{"compound": "ordered Cd0.25Mg0.75Te", "space_group": "Pmm2, no. 25", "method": "HSE12", "theoretical smallest direct gap [eV]": 3.008, "expt.": "Cd0.25Mg0.75Te (alloy, F-43m): band gap = 2.8 eV (film)"}